First-principles data

| Formula | Space group | experiment | Functional | Volume per atom [Å^3/atom] |
|---|---|---|---|---|
| F8 In1 Na2 Zn1 | P2/m | - | DFT-r2SCAN | 13.4 |
| Ca3Pd9B2Bi | P-3m1 | - | DFT-r2SCAN | 18.2 |
| Co1 Sc1 Si1 | Pnma | - | DFT-r2SCAN | 14.5 |
| Ga2 Hf1 Pt1 | Cmcm | - | DFT-r2SCAN | 16.6 |
| Ba1 Mn1 O8 V2 | C2/m | - | r²SCAN+U | 14.6 |
| In3 Pm2 Tb1 Te6 | C2/m | - | r²SCAN+rVV10 | 34.1 |
| Ir2 Si1 Zn1 | P4/mmm | - | DFT-r2SCAN | 13.3 |
| CsKCd2BiSb | P3m1 | - | r²SCAN+rVV10 | 37.5 |
| Na4Sc3VSe8 | R-3m | - | DFT-r2SCAN | 22.5 |
| Cu3V4O12 | Cm | - | r²SCAN+U | 9.9 |
| Ba1 Ge1 O6 Te1 | P-6c2 | - | DFT-r2SCAN | 14.7 |
| YAg | Pm-3m | volume = 23.70 Å³/atom (diffraction) | DFT-r2SCAN | 23.8 |